EuCo2Si2 in I4/mmm; DFT (PBE); largest spin moment on one atom: 6.403 μB
CsFe₂F₇ in I4/mcm; r2SCAN meta-GGA; largest spin moment on one atom: 4.240 μB
potassium tetrafluoronickelate(II) (K₂NiF₄) in I4/mmm, (001) in-plane biaxial strain of -1.2%; vdW-DF-cx; largest spin moment on one atom: 1.683 μB [measured: unstrained K2NiF4 (K2NiF4 type, I4/mmm): ordered moment 2 μB (for Ni)]
ZnFeO2 in P4/mmm; HSEsol; largest spin moment on one atom: 3.583 μB
Mn₂SeTe in P4̄m2; HSE03 (remark: not the ground state); largest spin moment on one atom: 4.537 μB
InTiF4 in P-43m; r2SCAN meta-GGA; largest spin moment on one atom: 0.898 μB
MnIrNiSn₇ in Fmm2; DFT (PBE); largest spin moment on one atom: 2.020 μB
AuFeOS in R3m; rev-vdW-DF2; largest spin moment on one atom: 1.695 μB
Ca₂LaMn₄O₈ in Amm2; PBE+U; largest spin moment on one atom: 4.360 μB
vanadium disulfide (VS₂), free-standing 2D crystal, in the NbS₂ lattice; DFT (PBE); largest spin moment on one atom: 0.970 μB
BaMnSb₂ in I4/mmm, +1% axial strain in the [110] direction; DFT (PBEsol); largest spin moment on one atom: 3.631 μB; energy relative to the unstrained cell: 0.650 meV/atom; uniaxial stress, positive in tension: 0.710 GPa [measured: BaMnSb2 (I4/mmm): ordered moment 3.95 μB (for Mn, at 4 K, by neutron diffraction, on a single crystal)]
GdIr₄In₂Si₄ in I4̄2m; PBE+U; largest spin moment on one atom: 6.920 μB
ScV₂SbO₆ in R3; PBE+U; largest spin moment on one atom: 2.620 μB
BaCo3Mn4O12 in Im-3; r2SCAN meta-GGA; largest spin moment on one atom: 3.550 μB
TiCr₂Ge₆ in C222, (001) in-plane biaxial strain of -1.5%; BLYP; largest spin moment on one atom: 1.419 μB; energy relative to the unstrained cell: 3.029 meV/atom; mean in-plane stress, positive in tension: -2.155 GPa
RbFeCrF₆ in Imma; PBE+U; largest spin moment on one atom: 3.780 μB
CrMnP₂S₆ in C2, (001) in-plane biaxial strain of +1.5%; HSE06 hybrid DFT; largest spin moment on one atom: 4.451 μB
EuNi₄Cd₂ in I4/mcm; PBE+U; largest spin moment on one atom: 6.740 μB
Mo₄Mn₆Fe₇C₅ in Cm; DFT (PBE); largest spin moment on one atom: 2.440 μB
Mg₈Mn₂Zn₃C₄ in Cmmm; DFT (PBE); largest spin moment on one atom: 2.460 μB
VCo₃N in Pm3̄m; DFT (PBE); largest spin moment on one atom: 1.349 μB
Li2IrO3 in C2/m, +1% uniaxial strain along [001]; DFT (PBEsol); largest spin moment on one atom: 0.544 μB; energy relative to the unstrained cell: 0.093 meV/atom; uniaxial stress, positive in tension: 0.496 GPa [measured: Li2IrO3 (Fddd): ordered moment 0.47 μB (for Ir, for a moment that rotates on an ellipse, at 5.6 K, by neutron diffraction, on a powder)]
MgFeF₄ in Cmmm, -2.25% axial strain in the [001] direction; rSCAN; largest spin moment on one atom: 3.727 μB; uniaxial stress, positive in tension: -2.847 GPa
Mn2IrPd in P4/mmm; optB86b-vdW; largest spin moment on one atom: 3.239 μB